First-principles data

Formula	Symmetry	System	Functional	Remark	Result	experimental value
beta-AsLi₃O₄	-	+0.5% (001) biaxial strain	PET-OMAD-S (machine-learned potential)	-	ΔE vs. the undeformed cell 0.228 meV atom⁻¹; mean biaxial stress (tension positive) 0.699 GPa	-
Ga5P4As	I-4m2	-	WC	-	ΔEf -0.38 eV atom⁻¹	-
As₂Ga₃In₃N₄	Cm, no. 8	-	PET-OMat-S (machine-learned potential)	-	ΔEf 0.01 eV atom⁻¹	-
As₄Sn₃Zn₃	P-42m, no. 111	-	DFT-r2SCAN	-	ΔEf 0.17 eV atom⁻¹	-
LaFe3Si2	P6/mmm	no spin	DFT-r2SCAN	doubtful	density of states N(E) averaged over approximately EF ± 0.4 eV 1.380 states/eV per atom	-
YScV2O6	P-3m1	no spin	DFT-PBE	-	density of states N(E) averaged over approximately EF ± 0.2 eV 0.920 states/eV per atom; total energy referenced to the ferromagnetically initialised calculation 316.9 meV per V atom	-
In₂N₄ScY	P3m1, no. 156	+3% (11-20) biaxial strain	DFT-HSE06	-	calculated bandgap 1.59 eV	-
PtSe₄Sn	-	two-dimensional (2D) nanosheet	DFT-PBE	doubtful: it includes the strain energy of another functional's geometry	ΔEf -0.37 eV atom⁻¹	-
GaN₂Sc	R-3m, no. 166	-1% (0001) biaxial strain	DFT-PBE	-	lattice strain perpendicular to the (0001) planes 0.444 %	-
O₁₀Ta₃V	Pm, no. 6	under an applied pressure of 3 GPa	WC	-	atomic volume 12.8 A^3/atom	-
MgZnO2	Cm	-	PBE+D3(BJ)	doubtful: it includes the strain energy of another functional's geometry	E − E(Cm order, 56% unlike pairs) 0.700 meV atom⁻¹	-
HfNi₂O₆Ti	R3, no. 146	-0.8% (0001) biaxial strain	DFT-r2SCAN	-	largest local spin magnetic moment μ_spin 1.660 μ_B	-
Ge₇Sn	P-43m, no. 215	-	GFN1-xTB (tight binding)	-	calculated bandgap 0.00 eV	Ge7Sn (alloy, Fd-3m): band gap 0.44 eV (film, 295 K, micro-photoluminescence peak of the direct band-edge emission)
rutile SnO2	P42/mnm	+2% uniaxial strain along [100], other dimensions held	PBE+D3	-	me* 0.16 m0	unstrained SnO2 (P42/mnm): electron mass 0.3 m_e (density-of-states)
O₄SiSn	P-42₁m, no. 113	-	rigid-ion Morse (force field)	-	bulk modulus K 250 GPa	-
C₂SiTi	R3m, no. 160	-	DFT-PBE	-	ΔEf -0.10 eV atom⁻¹	-
YGaN2	I41/amd	-	DFT-PBE	-	me* 0.43 m0	-
CdInSeTe	P4/mmm, no. 123	[110] axis strained uniaxially by +1.5%	CHGNet 0.3.0 (machine-learned potential)	-	ΔE vs. the undeformed cell -0.596 meV atom⁻¹; axial stress under uniaxial loading (tensile positive) -0.408 GPa	-
RuSi	P-6m2	-	DFT (LDA)	-	atomic volume 12.9 A^3/atom	-
Al₂InN₃	P3m1, no. 156	[11-20] axis strained uniaxially by +3%	DFT-PBE	-	atomic volume 12.5 A^3/atom	-
Hg₈PdV₃	P4/mmm, no. 123	-	MACE-MPA-0 (machine-learned potential)	-	ΔEf 0.28 eV atom⁻¹	-
SSeW	P-6m2, no. 187	-	GW (G0W0 from PBE)	-	calculated Eg^dir 1.441 eV	SSeW (alloy, P63/mmc): optical gap 1.77 eV (1 layer, micro-photoluminescence peak)
3C-SiC	F-43m	+3% uniaxial strain along [110]	DFT-PBEsol	-	ΔE vs. the undeformed cell 12.31 meV atom⁻¹; axial stress under uniaxial loading (tensile positive) 12.66 GPa	-
N₆Ti₅Zr	C2/m, no. 12	-1% (001) biaxial strain	LAK	-	density of states N(E) averaged over approximately EF ± 0.4 eV 0.404 states/eV per atom	-